Calculated properties

PrNiO3 (Pnma) by PBE+U → volume 11.7 Å³/atom; vs experimental value: volume = 11.11 Å³/atom (diffraction)
Hg₄SSeTe₂ (P3m1) by PBEsol → density 7.864 g/cm³, mean distance to the nearest neighbour 2.681 Å, lattice constant a 4.431 Å, lattice constant c 14.51 Å, mean distance from the Hg site to its 4 nearest neighbours 2.720 Å
simple cubic Sb, at 1.5 GPa by r2SCAN (remark: doubtful: the k-mesh, or the interpolation on it, may be too coarse) → volume 28.8 Å³/atom; vs experimental value: Sb (Pm-3m) at ambient pressure: volume = 31.55 Å³/atom (diffraction)
HfZrTi2N4 (Cmmm), +4.5% biaxial strain in the (001) plane by PET-OMAD-S (machine-learned potential) → volume 11.2 Å³/atom
HfSn₃O₈ (Pmmm) by LAK → hole mass (harmonic mean over directions) 1.574 m_e
FePdAs (P-62m) by MACE-MPA-0 (machine-learned potential) (remark: not the ground state) → formation energy -0.05 eV/atom
WPtS₂Se₂ (C2/m) by LDA → volume 19.1 Å³/atom
diamond (C), uniaxial strain ε = +3% along [001] by PET-MAD-S 1.6 (machine-learned potential) → energy relative to the unstrained cell 15.39 meV/atom, uniaxial stress, positive in tension 29.24 GPa
Ti4WC5 (R-3m) by PBE → formation energy -0.74 eV/atom
RhPtCu₆ (P-6m2) by PET-OMat-S (machine-learned potential) → shear modulus (Hill average) 51.52 GPa, Young's modulus (Hill average) 140.2 GPa, elastic constant C11 244.5 GPa, elastic constant C12 147.6 GPa, elastic constant C13 112.0 GPa, elastic constant C33 270.6 GPa
ilmenite-type CoMnO₃ by PBEsol → volume 9.1 Å³/atom
ordered HgS₀.₅Se₀.₅ (Cm), at the lattice parameters of Cd₂SSe by LDA → calculated band gap 0.00 eV
InAlPSb (Pmm2), +1% isotropic strain within the (001) plane by PBE → volume 28.1 Å³/atom
LuScSi₂O₇ (C2), (010) plane strained biaxially by +1.6%, remaining dimensions unchanged by B3LYP → calculated band gap 6.84 eV
TiNbCSi (R3m), at 6 GPa by PBE → calculated band gap 0.00 eV
PbSnSTe (C2/m), uniaxial strain ε = +1% along [010] by PBE → volume 30.0 Å³/atom